Computed values

- bcc elemental tantalum, -1% equibiaxial strain in (111): DFT (LDA) volume 17.0 Å³/atom [experiment: unstrained Ta (Im-3m): volume = 18.01 Å³/atom (diffraction)]